compound & space group & system & experiment & functional & remark & result \\
\hline
(001) Sr$_{4}$Zr$_{3}$Ti$_{3}$O$_{16}$ surface & C2 & - & - & DFT-r2SCAN & - & specific surface energy 1.0 J/m^2 \\
Ba$_{4}$In$_{7}$AlTe$_{16}$ & Pm & - & - & r2SCAN+rVV10 & - & average volume per atom 38 Å³ per atom \\
(105) Zr$_{5}$O$_{6}$S$_{4}$ surface & I4/mmm & - & - & DFT-r2SCAN & - & specific surface energy 1.2 J/m^2 \\
VO(AsO$_{4}$) & P4/n & - & VO(AsO4) (P21/c): volume 11.92 Å³/atom (298 K, diffraction) & r2SCAN+D4 & - & average volume per atom 12 Å³ per atom \\
BaPbS2 & R-3m & - & - & r2SCAN+rVV10 & - & effective hole mass m$_{h}$* along the direction of largest mass 0.78 m₀; energy separation between the highest and second-highest valence bands at the VBM k-point 0.78 eV; smallest energy separation to the next band among states near the valence band maximum 0.67 eV; depth of the highest opposite-spin valence state below the valence band maximum 0.00 eV \\
CaLaYO$_{4}$ & Pnma & - & - & DFT-r2SCAN & - & average volume per atom 15 Å³ per atom \\
Cs$_{6}$AlSb$_{3}$ & P6$_{3}$/mmc & - & - & r2SCAN+rVV10 & - & density 4.48 g/cm^3; energy relative to competing phases 27 meV/atom; cohesion energy 2.29 eV/atom; D(E$_{F}$) 0.07 per eV per atom \\
stannite Cu2ZnSiTe4 & I-42m & - & - & DFT-PBEsol & - & B$_{0}$ 59 GPa \\
Ti$_{2}$O & Cmcm & - & - & DFT-r2SCAN & - & average volume per atom 12 Å³ per atom \\
Zr4O2N3 & P-3m1 & - & - & DFT-r2SCAN & - & magnetic moment 0.0 μB per atom \\
Li6Nb2O7 & P-1 & (212) surface & - & DFT-r2SCAN & - & specific surface energy 0.9 J/m^2 \\
Sc2SiO5 & P21/c & - & - & DFT-r2SCAN & - & modulus of rigidity 71 GPa; E 179 GPa \\
(100) MoRe$_{2}$Al surface & Fm$\bar{3}$m & - & - & DFT-r2SCAN & - & specific surface energy 3.0 J/m^2 \\
ThAgZn & P6$_{3}$/mmc & - & - & DFT-r2SCAN & - & modulus of rigidity 36 GPa; E 95 GPa \\
Ba$_{4}$LaBiSe$_{4}$ & I4/m & - & - & DFT-HSE06 & - & calculated direct gap E$_{g}$^dir 1.27 eV; calculated energy gap including spin-orbit interaction 0.89 eV \\
Cs$_{2}$K$_{2}$ZnIn$_{2}$As$_{4}$ & Pccm & - & - & DFT-r2SCAN & - & formation energy per atom -0.6 eV/atom \\
K$_{2}$CuVSe$_{4}$ & Fddd & - & - & DFT-r2SCAN & - & density 3.79 g/cm^3; energy relative to competing phases 16 meV/atom; cohesion energy 3.59 eV/atom \\
cubic antiperovskite Sr$_{3}$BiN & - & elements: metals & - & DFT-r2SCAN & - & ΔE for the lowest-energy site swap of two unlike atoms 7.17 eV \\
Sr$_{2}$LaAlO$_{5}$ & Pbcm & - & - & DFT-HSE06 & - & calculated band gap 5.6 eV \\
Cd$_{3}$SiO$_{4}$F$_{2}$ & Cmc2$_{1}$ & Br substituting for O & - & a hydrogen-like model (on r2SCAN's band mass) & a hydrogen-like estimate & HSE06 ionization energy of the deepest defect level, measured from the nearer band edge 0.04 eV; ionisation energy of the Br donor (E$_{CBM}$ − E$_{D}$) from HSE06 0.04 eV \\
LiRh5In4 & C2/m & - & - & DFT-r2SCAN & - & density 10.27 g/cm^3; energy relative to competing phases -7 meV/atom; cohesion energy 4.33 eV/atom; D(E$_{F}$) 0.29 per eV per atom \\
Ca$_{3}$MoO$_{6}$ & R3 & - & - & r2SCAN+U & - & density 3.91 g/cm^3; energy relative to competing phases 28 meV/atom \\
(001) CaAg$_{2}$SnO$_{4}$ surface & C2/c & - & - & r2SCAN+rVV10 & - & specific surface energy 0.9 J/m^2 \\
CuF$_{2}$ & Pnnm & - & CuF2 (monoclinic distorted rutile, P21/c): ordered moment 0.75 μB (for Cu, neutron powder diffraction) & r2SCAN+rVV10 & - & largest atom-resolved magnetic moment 0.78 Bohr magnetons; magnetization 0.33 T; magnetic energy difference ΔE = E$_{other}$ − E$_{FM}$ (lowest-energy other order) 12 meV per magnetic atom \\
MnBe$_{2}$As$_{2}$ & P$\bar{3}$m1 & - & - & r2SCAN, harmonic & - & lowest zone-centre optical mode frequency calculated with r2SCAN (negative if imaginary) 101 1/cm; highest optical phonon frequency at the Gamma point calculated with r2SCAN without LO/TO splitting 450 1/cm; ω$_{min}$ at cell-doubling q-points (r2SCAN, negative if imaginary) 51 1/cm; frequency of the most unstable phonon mode from r2SCAN (negative, or 0 if all modes are stable) 0 1/cm; highest frequency in the r²SCAN phonon dispersion 511 1/cm; ⟨ω$_{ph}$⟩ (r2SCAN) 249 1/cm \\
Zn$_{2}$TiO$_{4}$ & R$\bar{3}$ & - & - & DFT-HSE06 & - & magnetic moment 0.0 μB per atom \\
KNaBiS$_{2}$ & P$\bar{1}$ & - & - & r2SCAN+rVV10 & - & B$_{0}$ 20 GPa \\
Rb$_{2}$AcF$_{5}$ & Cmcm & - & - & DFT-r2SCAN & - & average volume per atom 21 Å³ per atom \\
Sr$_{4}$W$_{3}$S$_{7}$ & Fm$\bar{3}$m & - & - & r2SCAN, harmonic & - & lowest zone-centre optical mode frequency calculated with r2SCAN (negative if imaginary) 52 1/cm; highest optical phonon frequency at the Gamma point calculated with r2SCAN without LO/TO splitting 341 1/cm; ω$_{min}$ at cell-doubling q-points (r2SCAN, negative if imaginary) 42 1/cm; frequency of the most unstable phonon mode from r2SCAN (negative, or 0 if all modes are stable) 0 1/cm; highest frequency in the r²SCAN phonon dispersion 341 1/cm; ⟨ω$_{ph}$⟩ (r2SCAN) 187 1/cm \\
(100) Li$_{2}$MgNi surface & F$\bar{4}$3m & NSP calculation & - & DFT-r2SCAN & - & specific surface energy 0.9 J/m^2 \\
Zr3Al2Si & Fddd & - & - & DFT-r2SCAN & - & modulus of rigidity 72 GPa; E 180 GPa \\
TaW & Cmmm & - & - & r2SCAN+rVV10 & - & B$_{0}$ 262 GPa \\